r²SCAN run on orthorhombic Nb₂NaO₄ (010) (space group Pmmn, #59) finished: E_surf = 0.54 J/m²
r2SCAN+rVV10 run on CsPt4Ge3 (space group P4/mmm), (001) surface finished: work function Φ = 1.31 eV
HSE06 run on hexagonal MgSe (space group P6₃/mmc, #194) finished: theoretical VBM–CBM gap = 3.07 eV [observed: MgSe (zinc blende, F-43m): band gap 4.05 eV (300 K)]
r²SCAN run on Hf3Si2N6 (space group R-3m), (0001) surface finished: E_surf = 0.60 J/m²
r²SCAN run on K5Mo4AsO16 (space group P-1), neutral O vacancy finished: total magnetic moment difference (cell with one vacancy minus perfect cell) = 0.00 μB
r²SCAN run on monoclinic HfY₅N₆ (space group C2/m, #12) finished: bulk modulus K = 186 GPa
HSE06 run on YNiCl (space group R-3m) finished: theoretical VBM–CBM gap = 0.00 eV
r²SCAN run on tetragonal Rh₂NiV₅ (space group P4̄m2, #115) finished: mean atomic volume = 13.1 Å3/atom
r²SCAN run on tetragonal NiTi₃ (space group P4₂/nbc, #133) finished: maximum magnetic moment on an individual atom = 0.40 μB, magnetization = 0.00 T, abs((N_↑ − N_↓)/(N_↑ + N_↓)) at EF = 0.00 %, lowest energy among non-FM spin configurations, referenced to FM = -6 meV per magnetic atom
r2SCAN+rVV10 run on triclinic Cs₇SiAs₇S₁₅ (space group P1, #1) finished: modulus of rigidity (G) = 6 GPa, tensile modulus = 15 GPa
r2SCAN+rVV10 run on monoclinic Sb₄Se₃S₃ (103̄) (space group P2₁/m, #11) finished: E_surf = 0.27 J/m²
r²SCAN run on rhombohedral Sc₁₅GdO₂₄ (space group R3̄, #148) (remark: the magnetic order is undecided) finished: magnetization M = 0.17 Bohr magnetons per atom
the study of doping limits (r2SCAN, against HSE06's band edges) run on wurtzite-derived Mg₂SbN₃ (space group Cmc2₁, #36) finished: p-type doping limit above the VBM = 0.89 eV, n-type Fermi-level limit below EC = -0.63 eV, doping limit (lesser of n-type and p-type) = -0.63 eV
r2SCAN+U run on orthorhombic Cu₂Y₂O₅ (space group Pna2₁, #33) (remark: the magnetic order is undecided) finished: magnetization M = 0.00 Bohr magnetons per atom
r2SCAN+rVV10 run on rhombohedral In₄HgAs₄Se (112̄0) (space group R3m, #160) finished: ionization potential = 5.24 eV
r²SCAN run on hexagonal WNbC₂ (101̄0) (space group P6₃/mmc, #194) finished: work function Φ = 4.14 eV
r²SCAN run on BiBO3 (space group P21/c) finished: self-trapping energy EST for electrons = 0.74 eV, depth of the electron polaron state below the conduction band minimum = 2.31 eV, depth of the small electron polaron state localised on bismuth = 2.31 eV
r²SCAN run on trigonal Hf₄SbN₄Te (0001) (space group P3̄m1, #164) finished: work function Φ = 5.02 eV
r²SCAN run on monoclinic NdHF₁₀B₂ (space group P2₁/m, #11) finished: mean atomic volume = 12.0 Å3/atom
r2SCAN+rVV10 run on orthorhombic ZnCd₂HgBaTe₅ (space group P2₁2₁2₁, #19) finished: magnetization M = 0.00 Bohr magnetons per atom
r²SCAN run on orthorhombic MgLa₂O₄ (space group Cmce, #64) finished: formation enthalpy = -3.44 eV atom⁻¹
r2SCAN0 run on triclinic Mg₁₆Ca₇LiF₄₈ (space group P1, #1) finished: mean atomic volume = 12.7 Å3/atom
r2SCAN+rVV10 run on tetragonal Ta₄S (space group P4/nmm, #129) finished: formation enthalpy = -0.43 eV atom⁻¹
r²SCAN run on trigonal Zr₃O (space group P321, #150) finished: mean atomic volume = 18.0 Å3/atom [observed: Zr3O (R-3c): volume 17.83 Å³/atom (diffraction)]